Simulation summary

At the optB88-vdW level, ordered GeS0.5Se0.5 (R-3m) shows a frequency of the lowest Γ-point optical mode (negative values denote imaginary frequencies) of -120.0 1/cm.
At the DFT (PBE) level, In2GaAl3N6 (P3m1) shows a directional harmonic mean hole mass ⟨1/mh*⟩⁻¹ of 0.663 m_0.
At the r2SCAN meta-GGA level, RbYOTe (Pmm2) shows an electron band mass of 0.41 m_0.
At the PET-OMat-S (machine-learned potential) level, NbWO5 (I4mm) shows a volume per atom of 19.3 Å³ per atom.
At the DFT-LDA level, M'-YTaO4 (P2/c) (-1.5% biaxial strain in the (100) plane) shows an electron band mass of 1.53 m_0.
At the DFT (PBE) level, a 2D slab of ZrMoS4 shows a work function of 6.15 eV.
According to DFT (PBEsol), CaGe2 (P63mc) (+3% biaxial strain in the (0001) plane, other dimensions held) has an average nearest-neighbor distance of 2.740 Å, a min. Ge–1NN distance of 2.602 Å and a first-shell Ge bond distance (max.) of 2.602 Å.
At the DFT (PBEsol) level, yttrium nitride (P6_3/mmc) shows a formation energy per atom of -1.76 eV atom⁻¹. In experiments on YN (Fm-3m), the formation enthalpy is -301 kJ/mol (298 K).
At the DFT (PBEsol) level, ordered CdSe0.4Te0.6 (I-4m2) ([110], [001] shear strain component = +2.4%) shows an elastic strain energy of 1.141 meV/atom and a shear stress of 0.482 GPa.
According to DFT (PBEsol), ZrSiO (P4/nmm) has a B0 of 186 GPa.
At the PET-MAD-S 1.6 (machine-learned potential) level, In6SbAs2P3 (P31m) (biaxially strained by +2% in the (0001) plane) (remark: without LO-TO splitting) shows a top zone-centre optical mode of 294 1/cm.
At the DFT-LDA level, Cd2VAsO7 (C2/m) (C2/m chemical order, 100% hetero-pairs) shows a ρ_calc of 5.193 g/cc, an average nearest-neighbor distance of 1.791 Å, a lattice constant a of 10.78 Å, a lattice parameter b of 8.909 Å, a unit-cell parameter c of 6.897 Å and a β angle of the conventional unit cell of 116.7 degrees.
According to DFT (PBEsol), zirconium silicon sulfide (P4/nmm) (biaxially strained by +1.6% in the (110) plane) has a lattice constant a of 3.533 Å, a unit-cell parameter c of 8.170 Å, a ρ_calc of 4.931 g/cc, an average nearest-neighbor distance of 2.576 Å, a min. S–1NN distance of 2.628 Å and a first-shell S bond distance (max.) of 2.883 Å. In the lab, unstrained ZrSiS (tetragonal PbFCl type, P4/nmm) shows a = 3.545, c = 8.058 Å (single crystal, 293 K, single-crystal X-ray diffraction). In the lab, unstrained ZrSiS (tetragonal, P4/nmm) shows a density of 4.91 g/cm³ (directly measured density).
According to DFT (PBE), rutile magnesium fluoride (biaxially strained by -3.6% in the (001) plane) has a calculated direct gap Eg,dir of 7.294 eV. As measured, unstrained MgF2 (P42/mnm) has an optical gap of 11.8 eV (single crystal).
At the PET-OMAD-S (machine-learned potential) level, SnGe4SiN8 (C2/m) (under biaxial strain of +2.4% in the (010) plane, other dimensions fixed) shows an elastic strain energy of 19.94 meV/atom and a mean in-plane stress (negative in compression) of 12.10 GPa.
At the GLLB-SC level, ZrGeSi2O8 (P3) (remark: doubtful) shows a directional harmonic mean hole mass ⟨1/mh*⟩⁻¹ of 3.441 m_0.